## rutile niobium(IV) oxide
DFT (PBEsol) results
cell length a: 4.921 angstrom
c: 2.886 angstrom
theoretical density: 5.935 g/cc
avg. NN distance r_NN: 2.012 angstrom
expt.: a = 4.82, c = 2.98 Å (C4 (rutile type)), density = 5.9 g/cm³ (rutile type)

## Pb2SiSe4 (#14), (001) biaxial strain, ε = +0.75%
DFT (PBEsol) results
cell length a: 8.523 angstrom
cell parameter along the b axis: 7.189 angstrom
c: 13.51 angstrom
theoretical density: 6.403 g/cc
avg. NN distance r_NN: 2.468 angstrom
shortest bond length from Se to its first coordination sphere: 2.281 angstrom
expt.: Pb2SiSe4 (P21/c): a = 8.567, b = 7.074, c = 13.616 Å (diffraction, on the paper's own axes)

## Pt3Cd3Sn2 (#25), (001) biaxial strain, ε = +3%
DFT (PBE) results
cell length a: 3.532 angstrom
cell parameter along the b axis: 8.464 angstrom
c: 5.746 angstrom
theoretical density: 11.21 g/cc
avg. NN distance r_NN: 2.759 angstrom
shortest bond length from Pt to its first coordination sphere: 2.651 angstrom

## MnP-type nickel monosilicide (#62), (001) biaxial strain, ε = +2.4%
DFT (PBE) results
cell length a: 5.314 angstrom
cell parameter along the b axis: 3.431 angstrom
c: 5.485 angstrom
theoretical density: 5.764 g/cc
avg. NN distance r_NN: 2.306 angstrom
shortest bond length from Ni to its first coordination sphere: 2.306 angstrom
expt.: NiSi (orthorhombic Pnma): a = 5.178, b = 3.331 Å (Pnma setting, powder XRD, on the paper's own axes); unstrained NiSi (B31 (MnP type), Pnma): density = 5.86 g/cm³

## MoReS4, 2D slab
DFT (PBEsol) results
cell length a: 3.084 angstrom
cell parameter along the b axis: 5.459 angstrom
avg. NN distance r_NN: 2.377 angstrom
vertical distance between the top and bottom atoms: 3.293 angstrom
shortest bond length from Re to its first coordination sphere: 2.361 angstrom
maximum distance from Re to its first-shell neighbors: 2.394 angstrom

## BaMnF5 (#19)
PBE+U results
cell length a: 5.396 angstrom
cell parameter along the b axis: 5.789 angstrom
c: 14.23 angstrom
expt.: a = 4.881, b = 5.811, c = 14.115 Å (diffraction, on the paper's own axes)

## Hf2TiN3 (Immm)
DFT (PBE) results
cell length a: 3.158 angstrom
cell parameter along the b axis: 4.454 angstrom
c: 9.453 angstrom
theoretical density: 11.16 g/cc
avg. NN distance r_NN: 2.218 angstrom
shortest bond length from Hf to its first coordination sphere: 2.213 angstrom

## AlGaO3 (#148), (0001) biaxial strain, ε = -3%
DFT (PBEsol) results
cell length a: 4.740 angstrom
c: 13.52 angstrom
theoretical density: 5.481 g/cc
avg. NN distance r_NN: 1.852 angstrom
shortest bond length from Al to its first coordination sphere: 1.843 angstrom
maximum distance from Al to its first-shell neighbors: 1.934 angstrom

## In2NAs (R3m), -1% uniaxial strain along [0001]
DFT (r2SCAN) results
cell length a: 3.910 angstrom
c: 38.80 angstrom
theoretical density: 6.178 g/cc
avg. NN distance r_NN: 2.319 angstrom
shortest bond length from In to its first coordination sphere: 2.155 angstrom
maximum distance from In to its first-shell neighbors: 2.580 angstrom

## TiTaNb5Ru7 (Amm2), -1% uniaxial strain along [100]
DFT (PBE) results
cell length a: 3.048 angstrom
cell parameter along the b axis: 4.472 angstrom
c: 32.41 angstrom
theoretical density: 10.53 g/cc
avg. NN distance r_NN: 2.657 angstrom
shortest bond length from Ru to its first coordination sphere: 2.560 angstrom

## La2ScFeO6 (#148)
DFT (r2SCAN) results
cell length a: 5.691 angstrom
c: 13.63 angstrom
theoretical density: 6.186 g/cc
avg. NN distance r_NN: 2.096 angstrom
shortest bond length from La to its first coordination sphere: 2.380 angstrom
maximum distance from La to its first-shell neighbors: 2.884 angstrom

## β-trisilicon tetranitride (#176), P = 5 GPa
DFT (r2SCAN) results
cell length a: 7.555 angstrom
c: 2.888 angstrom
theoretical density: 3.264 g/cc
avg. NN distance r_NN: 1.721 angstrom
shortest bond length from Si to its first coordination sphere: 1.719 angstrom
maximum distance from Si to its first-shell neighbors: 1.725 angstrom
expt.: Si3N4 (β, P63/m) at ambient pressure: a = 7.602, c = 2.907 Å, density = 3.187 g/cm³ (theoretical density from lattice)

## wurtzite AlAs (P63mc), +3% biaxial strain in the (0001) plane
DFT (PBE) results
cell length a: 4.165 angstrom
c: 6.564 angstrom
theoretical density: 3.432 g/cc
avg. NN distance r_NN: 2.496 angstrom
shortest bond length from As to its first coordination sphere: 2.496 angstrom
maximum distance from As to its first-shell neighbors: 2.530 angstrom
expt.: unstrained AlAs (zincblende, F-43m): density = 3.76 g/cm³ (calculated from lattice parameter)

## MnFeNi6 (#65), (001) biaxial strain, ε = -1.5%
DFT (PBEsol) results
cell length a: 6.894 angstrom
cell parameter along the b axis: 13.79 angstrom
c: 3.560 angstrom
theoretical density: 9.085 g/cc
avg. NN distance r_NN: 2.427 angstrom
shortest bond length from Mn to its first coordination sphere: 2.446 angstrom

## NbMo3C2N2 (#6), (010) biaxial strain, ε = -1.6%
DFT (r2SCAN) results
cell length a: 4.950 angstrom
cell parameter along the b axis: 2.942 angstrom
c: 5.632 angstrom
theoretical density: 8.763 g/cc
avg. NN distance r_NN: 2.167 angstrom
shortest bond length from Nb to its first coordination sphere: 2.184 angstrom

## LaRu3Si2 (#191), (0001) biaxial strain, ε = +1.5%
DFT (PBEsol) results
cell length a: 5.693 angstrom
theoretical density: 8.391 g/cc
avg. NN distance r_NN: 2.552 angstrom
shortest bond length from Ru to its first coordination sphere: 2.405 angstrom
maximum distance from Ru to its first-shell neighbors: 2.405 angstrom
expt.: unstrained LaRu3Si2 (P6/mmm): a = 5.676, c = 3.558 Å (powder XRD at room temperature)